Ca5Hg3 (I4/mcm): theory against experiment

Formation energy: calculated: DFT (r2SCAN) -0.48 eV/atom; DFT (PBE) -0.449 eV/atom; r2SCAN+rVV10 -0.48 eV/atom | experiment: -360 kJ/mol, or -0.467 eV/atom (formation enthalpy, 298 K, Knudsen effusion mass spectrometry)
Volume: calculated: DFT (r2SCAN) 30.67 Å³/atom; DFT (PBE) 31.37 Å³/atom; r2SCAN+rVV10 30.11 Å³/atom | experiment: 30.81 Å³/atom (diffraction)